1. ZnBeGe2N4 (space group I-4, no. 82): r2SCAN meta-GGA formation energy -0.5 eV per atom
2. ScBi intermetallic (space group P6_3/mmc, no. 194): r2SCAN+rVV10 density 7.73 g/cm³, energy above competing phases -187 meV/atom, cohesive energy 4.24 eV/atom, states at Fermi level 0.20 per eV per atom
3. ordered LuSb0.25As0.75 (space group R-3m, no. 166): r2SCAN+rVV10 formation energy -1.6 eV per atom
4. Sr6YAl(BO3)6 (space group R-3, no. 148): r2SCAN meta-GGA formation energy -3.1 eV per atom
5. LiGeIrO4 (space group P4122), (102) surface: r2SCAN meta-GGA (remark: may be polar) surface energy 1.3 J/m²
6. (SF6)(F2) (space group C2/m, no. 12): HSE06 hybrid DFT calculated band gap 6.3 eV
7. Sr3TeSe2 (space group Immm, no. 71), (0 0 1) surface: r2SCAN+rVV10 ionization energy 4.5 eV
8. CaMg15O16 (space group Pmmm): HSE06 hybrid DFT volume 10 Å³ per atom
9. TiRe2 (space group I4/mmm), (101) surface: r2SCAN meta-GGA surface energy 3.6 J/m²
10. CsCa8Ga9Ta2WSi6O42 (space group C2, no. 5): r2SCANh magnetic moment 0.0 μB per atom
11. thorium nickel germanide ThNi2Ge2 (space group I4/mmm, no. 139): r2SCAN meta-GGA magnetic moment 0.0 μB per atom
12. PtCOI2 (space group C2/c, no. 15): r2SCAN+rVV10 formation energy -0.4 eV per atom
13. Mg16Zn16Te31S (space group Cmm2, no. 35): HSEsol density 4.65 g/cm³, energy above competing phases 28 meV/atom
14. BaLa2Ni6B6C3 (space group I4/mmm, no. 139): r2SCAN meta-GGA density 6.71 g/cm³, energy above competing phases 95 meV/atom, cohesive energy 5.77 eV/atom, states at Fermi level 0.36 per eV per atom
15. potassium scandium fluoride K3ScF6 (space group Ia-3, no. 206): r2SCAN meta-GGA magnetic moment 0.0 μB per atom
16. calcium gold zirconium oxide CaAu2ZrO4 (space group P2/c, no. 13): r2SCAN meta-GGA formation energy -2.2 eV per atom
17. Bi13Se2 (space group P-3m1): r2SCAN+rVV10 volume 34 Å³ per atom
18. Ga2(SeO4)3 (space group R-3, no. 148): r2SCAN+rVV10 magnetic moment 0.0 μB per atom
19. MnScAlO4 (space group Pnma): r2SCAN+U volume 12 Å³ per atom
20. yttrium cobalt boride YCo3B2 (space group P6/mmm, no. 191), (11-21) surface: r2SCAN meta-GGA work function 3.9 eV
21. NiHf(BO3)2 (space group P2/c): r2SCAN+U density 6.05 g/cm³, energy above competing phases 34 meV/atom
22. Y3O3(OH)Se (space group R-3m, no. 166), start: r²SCAN, carriers: holes: G0W0 from r2SCAN, with spin-orbit coupling where it matters, at 300 K density-of-states mass of the holes by G0W0 1.00 mₑ
23. sodium niobium oxide NaNbO3 (space group Cc, no. 9): HSE06 hybrid DFT calculated least direct gap 5.23 eV; vs expt.: NaNbO3 (Pbcm): smallest direct gap 4.45 eV (295 K, spectroscopic ellipsometry)
24. Ni2GeAs (space group P-6m2), interstitial H: DFT-LDA binding energy of one added H atom -0.57 eV, volume that one added H atom takes up 3.9 Å³, change of the cell's net moment with one H atom added 0.00 μB
25. double perovskite Sr2InTaO6: r2SCAN meta-GGA volume 13 Å³ per atom; vs expt.: volume 13.35 Å³/atom (diffraction)
26. scandium oxide Sc3O (space group R-3m, no. 166): r2SCAN meta-GGA volume 20 Å³ per atom
27. CaYGaGeO6 (space group P2_1, no. 4), (1 1 -2) surface: r2SCAN+rVV10 surface energy 1.7 J/m²
28. GdAg7ZnSn3Te4Se8 (space group P1): r2SCAN+rVV10 (remark: the magnetic order is undecided) magnetic moment 0.3 μB per atom
29. MgWO4·H2O (space group P-1, no. 2): r2SCAN meta-GGA bulk modulus 42 GPa
30. rubidium phosphide Rb3P7 (space group P-3, no. 147): r2SCAN+rVV10 formation energy -0.5 eV per atom
31. YPt3Cu6Au3 (space group Imm2): DFT-LDA formation energy -0.3 eV per atom
32. thallium yttrium fluoride Tl3YF6 (space group P2_1/c, no. 14): HSE06 hybrid DFT calculated least direct gap 5.19 eV